{"formula": "artroeite (H2PbAlO2F3)", "xc": "PBE", "volume per atom [Å³/atom]": 11.5, "experimental value": "volume = 11.03 Å³/atom (diffraction)"}
{"formula": "Ga2NP", "sg": "P-4m2", "xc": "PET-MAD-S 1.6 (machine-learned potential)", "volume per atom [Å³/atom]": 15.3}
{"formula": "rhombohedral Bi2Se3", "xc": "LDA", "volume per atom [Å³/atom]": 27.3, "experimental value": "volume = 28.38 Å³/atom (diffraction)"}
{"formula": "BaAs2", "sg": "P6/mmm", "xc": "PET-MAD-S 1.6 (machine-learned potential)", "volume per atom [Å³/atom]": 28.6, "experimental value": "BaAs2 (Pc): volume = 28.99 Å³/atom (diffraction)"}